Calculated properties

DFT (LDA) run on GeSi₁₁ (space group Pmm2, orthorhombic) (remark: doubtful: it includes the strain energy of another functional's geometry) finished: enthalpy of formation = 0.0 eV per atom
DFT-PBE run on gamma-Si₃N₄ finished: enthalpy of formation = -1.0 eV per atom; vs observed: formation enthalpy -776 kJ/mol (powder, oxide melt drop solution calorimetry)